First-principles data

Within DFT (PBEsol), InBP2 (P-4m2, tetragonal) (biaxial ε∥ = +2%, (001) plane) is found to have a computed band gap of 0.30 eV.
NiGa2Te4 (P-42m, tetragonal) was studied in SCAN, where its computed band gap equals 0.00 eV.
TlNa2AgO2 (I4mm, tetragonal) was studied in r2SCAN+D4, where its computed band gap equals 0.81 eV.
Within DFT (PBEsol), HfZrTiN3 (P3m1, trigonal) (constrained to the HfZrVN3 lattice) is found to have a computed band gap of 0.00 eV.
NbW3Se6Te2 (Pm, monoclinic) (uniaxial strain ε = +0.8% along [010]) was studied in WC, where its computed band gap equals 0.00 eV.
cubic potassium cadmium trifluoride was studied in HSE06@PBE, where its computed band gap equals 4.95 eV.
CsBiSeTe (Pmm2, orthorhombic) was studied in DFT (PBEsol) (remark: doubtful: the gap is so narrow that the bands may be crossed or inverted), where its computed band gap equals 0.06 eV.
CsRbAgSbCl6 (F-43m) was studied in DFT (PBEsol), where its computed band gap equals 1.11 eV.
Sn6SiC5 (Cm, monoclinic) was studied in DFT (PBEsol), where its computed band gap equals 0.00 eV.
Within r2SCAN meta-GGA, a nanosheet of Hf2TiSe6 (uniaxially strained by +1% along a shortest lattice vector) is found to have a computed band gap of 0.41 eV.
C5SiN8 (I-4, tetragonal) was studied in PBE0@PBE, where its computed band gap equals 2.62 eV.
Sr2TiN2Br2 (I4/mmm, tetragonal) (uniaxial strain ε = -0.8% along [001]) was studied in DFT (PBE), where its computed band gap equals 0.17 eV.
Within rVV10, CdCl2-type cobalt dichloride (uniaxial strain ε = -0.8% along [11-20]) is found to have a computed band gap of 0.50 eV. As measured, unstrained CoCl2 (R-3m) has an optical gap of 3.35 eV (single crystal, charge-transfer absorption edge).
Within GW (G0W0 from LDA), cubic calcium tin oxide is found to have a computed band gap of 3.57 eV. Experimentally, CaSnO3 (orthorhombic perovskite, Pnma) has a band gap of 4.4 eV.
rock-salt CdS (Fm-3m) was studied in WC (remark: doubtful: the gap is so narrow that the bands may be crossed or inverted), where its computed band gap equals 0.12 eV. Measurements on CdS (P63mc) find a band gap of 2.58 eV (at 1.3 K).
Within DFT (PBEsol), rock-salt magnesia is found to have a computed band gap of 4.64 eV. When it is measured, the band gap is 7.8 eV (magnesia).
A sheet of Sb2S3 (-0.5% biaxial strain in its plane) was studied in HSE06 hybrid DFT, where its computed band gap equals 1.13 eV.
Within DFT (PBE), Zr2Ni2GeSi (Pmn21, orthorhombic) is found to have a computed band gap of 0.00 eV.
Within r2SCAN meta-GGA, a sheet of C (+0.75% uniaxial strain in its plane, at right angles to a shortest lattice vector) is found to have a computed band gap of 0.00 eV.
SrCaZrTiO6 (I-4, tetragonal) (uniaxial strain ε = -2% along [100]) was studied in r2SCAN meta-GGA, where its computed band gap equals 3.38 eV.
tantalum(V) oxide (Pmmn, orthorhombic) (biaxial ε∥ = -1%, (100) plane) was studied in DFT (PBE) (remark: doubtful: the cell's symmetry or starting geometry may have kept it from a lower structure), where its computed band gap equals 2.19 eV. When unstrained Ta2O5 (phase not stated) is measured, the band gap is 3.9 eV.
Mn2NiPd (P4/mmm, tetragonal) was studied in r2SCAN meta-GGA, where its computed band gap equals 0.00 eV.
LiPt7 (Fm-3m, cubic) (uniaxial strain ε = -0.8% along [110]) was studied in r2SCAN meta-GGA, where its computed band gap equals 0.00 eV.
Within HSE06@PBE, monoclinic InGaO3 (C2/m, monoclinic) (at 10 GPa) is found to have a computed band gap of 3.48 eV. When InGaO3 (β-Ga2O3 type, C2/m) at ambient pressure is measured, the band gap is 3.3 eV (approximate).